DFT results

Task: estimate the Stillinger-Weber (force field) result for ordered ZnSe0.125S0.375Te0.5 (C2).
Answer: lowest Γ-point phonon frequency excluding acoustic modes (imaginary reported as negative) 71.91 cm⁻¹

Task: estimate the LDA result for PbPtO4 (P2/m) (remark: doubtful: it includes the strain energy of another functional's geometry).
Answer: formation energy -1.0 eV atom⁻¹

Q: What does HSE06 give for Ca3NiMnO6 (R-3c) (-1.2% biaxial strain in the (11-20) plane) (remark: not the ground state)?
A: The reflectivity at 589 nm is 12.15 %, the index of refraction at 589 nm is 2.071, the extinction coefficient k at 589 nm is 0.000, the index of refraction at 193 nm is 2.150 and the extinction coefficient k at 193 nm is 0.816.

Q: What does SevenNet-0 (machine-learned potential) give for Ti3Ir2NiIn2Si (Amm2) (Pm order with 30% unlike pairs) (remark: doubtful: a label or description may not fit the structure that was computed)?
A: The relative energy vs. Amm2 ordering is 0.000 meV atom⁻¹.

Q: What does PBEsol give for CaAg2S2 (P-3m1)?
A: The V/N is 20 Å^3/atom.

Task: estimate the r²SCAN result for RhSbS (Pmn2_1).
Answer: longest Sb bond length in the first coordination shell 2.565 angstrom

Q: What does vdW-DF-cx give for ScMn2Ga4 (I4/mmm)?
A: The DOS within ~0.2 eV of E_F is 0.625 states/eV per atom, the spin polarisation near the Fermi level is -0.96 % and the highest spin moment of any atom is 2.466 Bohr magnetons.

Q: What does r²SCAN give for Ru3Mo4 (I4/mmm)?
A: The crystal density is 10.85 g/cm³, the mean nearest-neighbor separation is 2.632 angstrom, the unit-cell edge length a is 3.148 angstrom, the lattice parameter c is 21.21 angstrom and the average of the 8 shortest interatomic distances from the Ru site is 2.714 angstrom.

Task: estimate the Stillinger-Weber (force field) result for ordered Cd0.5Hg0.5S0.5Te0.5 (P3m1).
Answer: lowest Γ-point phonon frequency excluding acoustic modes (imaginary reported as negative) 60.08 cm⁻¹

Q: What does PBEsol give for CrMn2Co (Fm-3m) (+0.8% biaxial strain in the (110) plane) (remark: doubtful)?
A: The DOS within ~0.2 eV of E_F is 0.365 states/eV per atom, the Fermi-surface average of v_F is 3.276 10⁵ m/s, the spin polarisation near the Fermi level is 25.20 %, the highest spin moment of any atom is 2.400 Bohr magnetons, the E_MCA (positive: easy axis, negative: easy plane) is -0.003 meV atom⁻¹ and the E_MCA/V (easy axis positive) is -0.038 MJ/m³.

Q: What does HSE12 give for ordered Mg0.5Cd0.5Y3Si2 (P4/mmm)?
A: The DOS within ~0.4 eV of E_F is 0.568 states/eV per atom.

Q: What does MACE-MPA-0 (machine-learned potential) give for LaNi4Al2 (I4/mmm) (remark: without LO-TO splitting)?
A: The top zone-centre optical mode is 379 cm⁻¹.

Q: What does r²SCAN give for Nb5Te4 (I4/m)?
A: The V/N is 22 Å^3/atom.
In the lab, Nb5Te4 (I4/m) shows a volume of 21.63 Å³/atom (diffraction).

Q: What does GW (G0W0 from HSE06) give for Ga2Se2Te (I41md) (+0.75% biaxial strain in the (001) plane)?
A: The calculated band gap is 3.2 eV.

Task: estimate the AK13 result for Sn3Zr2SSe9 (P3m1) (-1.5% uniaxial strain along [11-20]).
Answer: calculated minimum direct band gap 1.236 eV

Task: estimate the LDA result for VMnCoNi (Pmmm) (remark: without LO-TO splitting).
Answer: top zone-centre optical mode 306 cm⁻¹